crystal, symmetry, system, experiment, functional, result
In5SnSb3Te, "P1, No. 1", -, -, PET-OMat-S (machine-learned potential), volume 37 Å³ per atom
Cd2Zn2S3Te, "R3m, No. 160", -, -, SG4, lowest optical phonon at the zone centre (negative if imaginary) 20.57 cm⁻¹
Zn4HgS5, R3m, -, -, PET-MAD-S 1.6 (machine-learned potential), volume 21 Å³ per atom
BaAg2, P6/mmm, -, -, hybrid DFT (HSE06), bulk modulus 31 GPa
α′-Ag3In, Pm-3m, -, -, DFT-PBEsol, density of states within about 0.2 eV of the Fermi level 0.295 states/eV per atom; mean Fermi velocity 12.23 10⁵ m/s
SrCr2C2, "I4/mmm, No. 139", ε_biax = +1% in the (001) plane, -, vdW-DF-cx, "density of states within about 0.2 eV of the Fermi level 0.893 states/eV per atom; largest spin moment on one atom 0.000 μB; energy relative to the unstrained cell 1.146 meV/atom; mean in-plane stress, positive in tension 1.698 GPa"
L12 Pt3Ag, -, uniaxial [110] strain of +2%, unstrained Pt3Ag (Pm-3m): volume = 14.83 Å³/atom (diffraction), EAM (force field), volume 15 Å³ per atom
scheelite-type ZrGeO4, -, ε_biax = +1.5% in the (001) plane, -, PET-MAD-S 1.6 (machine-learned potential), lowest optical phonon at the zone centre (negative if imaginary) 165.6 cm⁻¹
Sn2GeSi, "R3m, No. 160", -, -, optB86b-vdW, density of states within about 0.2 eV of the Fermi level 0.103 states/eV per atom
Cs2Ni3Se4, Fmmm, -, -, r²SCAN50, calculated band gap 5.3 eV
Cd4SSe3, "Pm, No. 6", -, -, revTPSS, volume 28 Å³ per atom
CaMg2Pd3, P4/mmm, -, -, MACE-MPA-0 (machine-learned potential), volume 18 Å³ per atom